First-principles data

## MnP-type PtSi
PBEsol results
unit-cell parameter a: 5.585 angstrom
cell parameter along the b axis: 3.608 angstrom
c-axis lattice parameter: 5.913 angstrom
experiment: a = 5.577, b = 3.587, c = 5.916 Å (diffraction, on the paper's own axes)

## ordered Cs0.75Rb0.25F (Pm-3m)
AM05 results
m_h* (harmonic average over directions): 1.754 m0

## Pd (Fm-3m)
EAM (force field) results
compression modulus: 195 GPa
experiment: bulk modulus = 187 GPa (fcc)

## HfZr2Sn3Se12, 2D form
PBE results
calculated energy band gap: 0.00 eV

## cuprite (Cu2O), (111) slab, d_slab = 9.8 Å
PBEsol results
surface energy per unit area: 0.91 J m-2

## alpha-SnO (P4/nmm), Ga incorporated on the Sn sublattice (Ga_Sn), -0.75% (001) epitaxial strain, dopant fraction 1/16
vdW-DF-C09 results
remark: doubtful: it includes the strain energy of another functional's geometry
substitution energy: 0.46 eV

## K2NaAlAs2 (Ibam), (010) slab, d_slab = 7.6 Å
r²SCAN results
remark: doubtful: it includes the strain energy of another functional's geometry
surface energy per unit area: 0.19 J m-2

## Sc2AlGa3N6 (C2/m)
LDA results
mean Ga–neighbor distance (6 nearest neighbors): 2.118 angstrom

## ZrSn2S3Se3 (Cm), sheet, 2 layers
PBE0@PBE results
calculated minimum direct band gap: 2.173 eV

## ordered Hf0.5Zr0.5SiO4 (I-4), N incorporated on the O sublattice (N_O) (site 1 of 2), 1/16 substitution
PW91 results
total spin magnetic moment of the cell: 1 μ_B
maximum atom-resolved spin moment: 0.640 μ_B

## Li2GaPTe (P4/mmm), (110) slab, d_slab = 5.1 Å
r²SCAN results
remark: doubtful: it includes the strain energy of another functional's geometry
surface energy per unit area: 0.33 J m-2

## CdGePAs (R3m), (11-20) slab, d_slab = 8.2 Å
PBEsol results
valence band maximum below the vacuum level: 5.08 eV

## 2H-CuScO2 (P63/mmc), (11-20) surface, 6.4 Å film
SevenNet-l3i5+D3(BJ) (machine-learned potential) results
surface energy per unit area: 1.25 J m-2

## CsCl-type ZrRu, neutral Zr on the Ru site (Zr_Ru), 32-atom simulation cell
PBE results
electronic DOS in a window of about ±0.4 eV centered on the Fermi energy: 0.512 states/eV per atom

## In3Al2GaP3As3 (Cm), (010) slab, d_slab = 6.1 Å
PBE0@PBE results
E_vac − E_CBM: 4.23 eV

## perovskite NaSbO3, (100) slab, d_slab = 11.0 Å
HSE06@PBE results
valence band maximum below the vacuum level: 7.56 eV